DFT results

delafossite AgGaO2 (No. 166) | hybrid DFT (HSE06) | average volume per atom: 12 Å³ per atom [experimental value: AgGaO2 (Pna21): volume 13.59 Å³/atom (293 K, diffraction)]
Cs6MgTl6Ge6 (No. 148) | DFT (r2SCAN) | average volume per atom: 40 Å³ per atom
Al2Ti3O9 (No. 15) | DFT (r2SCAN) | average volume per atom: 10 Å³ per atom
HfNi3 (No. 221) | DFT (r2SCAN) | average volume per atom: 13 Å³ per atom
Ba3Pd2Cu2 (No. 166) | r2SCAN+rVV10 | average volume per atom: 31 Å³ per atom
Sc3Ti5N8 (No. 166) | DFT (r2SCAN) | average volume per atom: 10 Å³ per atom
CaAg2Si2 (No. 129) | DFT (r2SCAN) | average volume per atom: 19 Å³ per atom
MgSeO4 (No. 63) | HSEsol | average volume per atom: 12 Å³ per atom